According to PBEsol, Nb3Mo3CuAl (R3) (remark: without LO-TO splitting) has a top zone-centre optical mode of 331 1/cm.
According to GFN1-xTB (tight binding), PbGe8Si3 (P3m1) (at 1 GPa) (remark: without LO-TO splitting) has a top zone-centre optical mode of 383 1/cm.
According to r²SCAN, orthorhombic Mg2Cd3Se2Te3 (No. 44) (remark: without LO-TO splitting) has a top zone-centre optical mode of 291 1/cm.
According to r²SCAN, tetragonal ScInAl2N4 (No. 115) (under 10 GPa pressure) (remark: without LO-TO splitting) has a top zone-centre optical mode of 799 1/cm.
At the PET-OMAD-S (machine-learned potential) level, monoclinic Ti6Al3CN2 (No. 12) (remark: without LO-TO splitting) shows a top zone-centre optical mode of 698 1/cm.
At the r²SCAN level, orthorhombic Ga2NSb (No. 26) (uniaxial [100] strain of +2.4%) (remark: without LO-TO splitting) shows a top zone-centre optical mode of 568 1/cm.
According to PBEsol, monoclinic Hg3NI3 (No. 6) (remark: without LO-TO splitting) has a top zone-centre optical mode of 495 1/cm.
At the PBEsol level, rhombohedral Mg3Cu4S5Se2 (No. 160) (remark: without LO-TO splitting) shows a top zone-centre optical mode of 372 1/cm.
At the SevenNet-l3i5 (machine-learned potential) level, RbNbSe3 (Cmc21) (+2% biaxial strain in the (001) plane, other dimensions held) (remark: without LO-TO splitting) shows a top zone-centre optical mode of 295 1/cm.
At the r²SCAN level, tetragonal CoNi3 (No. 139) (remark: without LO-TO splitting) shows a top zone-centre optical mode of 280 1/cm.
At the PET-OMat-S (machine-learned potential) level, Y3MoRu4 (P4/mmm) (remark: without LO-TO splitting) shows a top zone-centre optical mode of 223 1/cm.
According to LDA, MgNbGa2 (P4/mmm) (remark: without LO-TO splitting) has a top zone-centre optical mode of 320 1/cm.
According to r²SCAN, rhombohedral Sn7Si3 (No. 160) (remark: without LO-TO splitting) has a top zone-centre optical mode of 439 1/cm.
At the r²SCAN level, tetragonal CuAgCl2 (No. 115) (remark: without LO-TO splitting) shows a top zone-centre optical mode of 233 1/cm.
According to HSE06, Ta2Sn (P63/mmc) (on the lattice of Ta2Al) (remark: without LO-TO splitting) has a top zone-centre optical mode of 260 1/cm.
According to r²SCAN, ScGaSb2S6 (Pm) (remark: doubtful: it relaxed to a cell whose proportions differ from the given one's by over 8%; without LO-TO splitting) has a top zone-centre optical mode of 388 1/cm.
At the HSE06 level, ilmenite-type LiNbO3 (R-3) (-1% biaxial strain in the (11-20) plane) (remark: without LO-TO splitting) shows a top zone-centre optical mode of 812 1/cm. In experiments on unstrained LiNbO3 (R-3), the highest zone-centre phonon is 738 cm⁻¹ (powder, Raman scattering).
According to r²SCAN, Ge2BiGaSe5 (Cm) (on the lattice of Ge2BiSbSe5) (remark: without LO-TO splitting) has a top zone-centre optical mode of 242 1/cm.
At the r²SCAN level, SnHgS2 (P3m1) (+0.5% uniaxial strain along [11-20]) (remark: doubtful: it relaxed to a cell whose proportions differ from the given one's by over 8%; without LO-TO splitting) shows a top zone-centre optical mode of 348 1/cm.
At the r²SCAN+D3(BJ) level, Sr4OSe3 (Pmmm) (remark: without LO-TO splitting) shows a top zone-centre optical mode of 247 1/cm.
According to HSE06, BaRh2Sn (R-3m) (remark: without LO-TO splitting) has a top zone-centre optical mode of 209 1/cm.
According to PBEsol, tetragonal Mg4Ag3Ga (No. 123) (remark: without LO-TO splitting) has a top zone-centre optical mode of 255 1/cm.
At the PBEsol level, Sr2N2Cl (C2/c) (on the lattice of Ba2N2Cl) (remark: without LO-TO splitting) shows a top zone-centre optical mode of 1241 1/cm.
According to PBEsol, tetragonal MoCu2Ag (No. 123) (remark: without LO-TO splitting) has a top zone-centre optical mode of 237 1/cm.